First-principles data

AM05 run on Cr2Ba3S6 (R-3c, No. 167), neutral vacant barium site (VBa), cell size N_atoms = 44 (remark: not the ground state) finished: computed maximum gap around the Fermi energy = 0.515 eV, computed energy separation between the highest filled and lowest empty states = 0.000 eV
PBEsol0 run on hafnium triselenide (P21/m, No. 11) finished: computed maximum gap around the Fermi energy = 1.530 eV, computed energy separation between the highest filled and lowest empty states = 1.530 eV [lab value: optical gap 1.02 eV (ZrSe3 type, diffuse reflectance spectroscopy)]
DD-r2SCANH run on Zn3S2Se (P63mc, No. 186) finished: computed maximum gap around the Fermi energy = 3.307 eV, computed energy separation between the highest filled and lowest empty states = 3.307 eV
HSE03 run on PtHfSe2Te2, neutral vacant hafnium site (VHf) in a sheet, cell size N_atoms = 36 finished: computed maximum gap around the Fermi energy = 0.467 eV, computed energy separation between the highest filled and lowest empty states = 0.000 eV
DD-PBE0 run on CdMgS2 (R3m, No. 160) finished: computed maximum gap around the Fermi energy = 3.252 eV, computed energy separation between the highest filled and lowest empty states = 3.252 eV
HSE06 hybrid DFT run on Cd7Se5Te2 (I-4m2), neutral Te vacancy, 28-atom cell finished: computed maximum gap around the Fermi energy = 1.198 eV, computed energy separation between the highest filled and lowest empty states = 1.198 eV
HSE06 hybrid DFT run on B-type scandium(III) oxide (C2/m, No. 12), lanthanum substitutional on scandium (LaSc) (site 3 of 3), substitution level 1/12 finished: computed maximum gap around the Fermi energy = 5.335 eV, computed energy separation between the highest filled and lowest empty states = 5.335 eV [lab value: undoped Sc2O3 (Ia-3): band gap 6.0 eV (approximate)]
r2SCAN+D3(BJ) run on Sc2In3Ga3N8 (P3m1), Cd substituting for Ga (site 1 of 3), 1 in 12 finished: computed maximum gap around the Fermi energy = 0.837 eV, computed energy separation between the highest filled and lowest empty states = 0.000 eV
HSE06 hybrid DFT run on B3As2Sb (I-4m2, No. 119), silicon substitutional on arsenic (SiAs), substitution level 1/10 finished: computed maximum gap around the Fermi energy = 1.308 eV, computed energy separation between the highest filled and lowest empty states = 0.000 eV
GW (G₀W₀@r2SCAN) run on BaZrN2 (I-42d) finished: computed maximum gap around the Fermi energy = 2.797 eV, computed energy separation between the highest filled and lowest empty states = 2.797 eV [lab value: BaZrN2 (P4/nmm): band gap 1.97 eV (polycrystal, optical absorption edge)]
PBE0 run on stannite ZnCu2GeTe4 (remark: doubtful) finished: computed maximum gap around the Fermi energy = 1.169 eV
HLE16 run on ZnHgMg2S4 (I-42m, No. 121), gold substitutional on zinc (AuZn), substitution level 1/5 finished: computed maximum gap around the Fermi energy = 2.215 eV, computed energy separation between the highest filled and lowest empty states = 0.000 eV
HSE06 hybrid DFT run on ZnReF6 (R-3), O substituting for F, 4.17% O finished: computed maximum gap around the Fermi energy = 2.682 eV, computed energy separation between the highest filled and lowest empty states = 2.682 eV, net μ_spin per cell = 9 μB, highest spin moment of any atom = 1.815 μB
DD-r2SCANH run on ScRbSe2O6 (P63mc, No. 186), sulfur substitutional on oxygen (SO) (4-fold site), substitution level 1/24 finished: computed maximum gap around the Fermi energy = 6.190 eV, computed energy separation between the highest filled and lowest empty states = 6.190 eV [lab value: undoped ScRbSe2O6 (P63mc): optical gap 4.9 eV (298 K, UV-vis diffuse reflectance)]
r2SCAN+D3(BJ)-ATM run on ScAlN2 (R3m), S substituting for N (next to 4 Sc), 1 in 16 finished: computed maximum gap around the Fermi energy = 1.678 eV, computed energy separation between the highest filled and lowest empty states = 0.799 eV
DD-RSH-CAM run on lutetium(III) oxide (R-3c, No. 167), sulfur substitutional on oxygen (SO), substitution level 1/18 finished: computed maximum gap around the Fermi energy = 6.078 eV, computed energy separation between the highest filled and lowest empty states = 6.078 eV [lab value: undoped Lu2O3 (cubic, Ia-3): band gap 5.8 eV]